Computed values

Within DFT (r2SCAN), an ordered Ga0.5Al0.5N(11-20) slab [R3m] (6.3 Å thick) is found to have a mean distance to the nearest neighbour of 1.838 Å, a distance between the film's outermost nuclei of 4.813 Å and a shortest distance between two atoms of 1.786 Å.
Within AM05, a substitutional antimony impurity at the germanium site (SbGe) (site 1 of 2) in Ge2 N8 Si2 Sn1 Zr1 [Pm] (1 out of 6) is found to have a calculated widest gap near the Fermi level of 1.454 eV and a calculated gap between filled and empty levels of 0.000 eV.
The (11-20) surface of SnGeSi [P3m1] (8.3 Å film, hydrogen-capped) was studied in DFT (PBE) (remark: doubtful: it includes the strain energy of another functional's geometry), where its surface energy relative to the bulk and H2 molecules equals 0.141 J/m².
Within PET-MAD-S 1.6+D3(BJ) (machine-learned potential), a neutral missing sulfur atom (VS) (site 2 of 4) in S1 Se1 Sn1 [P3m1] (36 atoms per supercell, pure elements as reference) is found to have a defect formation energy of 1.69 eV.
a Fe1 Mn2 Ni1(110) slab [P4/mmm] (4.0 Å thick) was studied in MACE-MPA-0 (machine-learned potential), where its surface energy equals 1.71 J/m².
A substitutional cadmium impurity at the gallium site (CdGa) in Ag2 Al1 Ga1 Se4 [I-4] (1 out of 4) was studied in RPBE (remark: doubtful: it includes the strain energy of another functional's geometry), where its substitution energy equals 0.98 eV.
The (010) surface of RbBSe3 [P21/c] (12.3 Å film) was studied in SevenNet-l3i5 (machine-learned potential), where its surface energy equals 0.06 J/m².
Within PBEsol+D3, a 2D sheet of In3 S2 Sb3 Se1 Te6 (remark: doubtful) is found to have an electron affinity of 4.99 eV.
germanium diselenide [P3_121] was studied in DFT (PBEsol), where its highest zone-centre vibration of the computed cell equals 276.6 cm⁻¹.
Within PET-OMAD-S (machine-learned potential), C6 Ge3 Si2 Sn1 [Cm] is found to have a volume of 12.0 Å³ per atom.
Within DFT (LDA), Al5P4As [I-4] is found to have a hole mass (harmonic mean over directions) of 0.309 m_e.
The (11-20) surface of HfZrCN [R3m] (4.9 Å film) was studied in SevenNet-0 (machine-learned potential), where its surface energy equals 2.81 J/m².
Within DFT (PBEsol), the (110) surface of B2 MgAu [Pm-3m] (9.2 Å film) is found to have a work function of 4.02 eV.
a C2 Ge1 Si2 Sn1(11-20) slab [P3m1] (5.2 Å thick) was studied in DFT (PBEsol), where its electron affinity equals 4.49 eV.
rubidium cadmium fluoride [Pm-3m] was studied in DFT (PBE), where its volume equals 18.3 Å³ per atom.
magnesium carbonate [Pnma] was studied in SevenNet-0 (machine-learned potential), where its volume equals 10.0 Å³ per atom. In experiments on MgCO3 (R-3c), the volume is 9.30 Å³/atom (diffraction).
Within MEAM (force field), L12 Ni3Pd [Pm-3m] (remark: without LO-TO splitting) is found to have a top optical phonon of 278 cm⁻¹.
Mg2SSe [R-3m] was studied in mBJ, where its mean electron mass equals 0.36 electron masses.
Within DFT (PBE), the (010) surface of Sn2STe [Cm] (6.4 Å film) is found to have a calculated band gap of 0.17 eV.
InGaTe2 [I4/mcm] was studied in RPBE, where its calculated band gap equals 0.00 eV.
As1 Nb4 O16 P3 [P1] was studied in HSE06@PBE, where its calculated band gap equals 3.65 eV.
A (110) surface slab of Mn1 Ni2 Si1 (≈8 Å thick, Mn → Fe substitution at the outermost Mn sites) was studied in DFT (LDA), where its work function equals 5.01 eV.
A neutral molybdenum-on-lithium antisite defect (MoLi) (site 5 of 6) in Ge1 Li6 Mo1 O8 [P2] (simulation box of 32 atoms) was studied in DFT (LDA), where its net spin moment of the cell equals 0.907 μB and its largest spin moment on one atom equals 0.614 μB.
Ag2 Co2 Cu1 Ir7 [Pm] was studied in DFT (PBE) (remark: doubtful: it includes the strain energy of another functional's geometry), where its energy of formation equals 0.20 eV per atom.
The (100) surface of Ag2PdSn [Pmmn] (9.2 Å film) was studied in DFT (PBE), where its work function equals 4.60 eV.
Within HSE06@PBE, the (10-10) surface of Al6SbAs5 [P31m] (6.1 Å film) is found to have a calculated band gap of 1.38 eV.
an Al2 As1 Ga1 Sb2(11-20) slab [P3m1] (6.4 Å thick) was studied in DFT (PBE), where its ionization potential equals 4.95 eV.
a Co1 Fe2 Ni1(110) slab [P4/mmm] (4.1 Å thick) was studied in DFT (PBEsol) (remark: doubtful: the cells may differ in a second way, such as a distortion that only some of them made, so their differences needn't come from the stated change), where its net moment equals 2.04 μB per atom.
Within PBE+D3, a substitutional phosphorus impurity at the selenium site (PSe) (site 1 of 3) in Ga2 In2 Se3 Te1 [P1] (biaxially strained by +1% in the ordered crystal's own (100) plane, 1 out of 12) (remark: doubtful: it includes the strain energy of another functional's geometry) is found to have a substitution energy of 1.29 eV.
Within MACE-MPA-0+D3(BJ) (machine-learned potential), Al3 As1 In1 Sb3 [R3m] is found to have an energy of formation of -0.12 eV per atom.
ordered Hf0.5Zr0.5N [P4/mmm] was studied in PET-OMat-S (machine-learned potential), where its bulk modulus equals 247 GPa.
A substitutional antimony impurity at the tin site (SbSn) in Hf1 S4 Sn1 [P3m1] (25% Sb-doped) was studied in PBE+D3(BJ), where its lattice constant a equals 3.640 Å, its lattice constant c equals 11.69 Å, its mean distance from the doped site to its 6 nearest neighbours equals 2.624 Å and its change in volume per atom equals 0.406 %.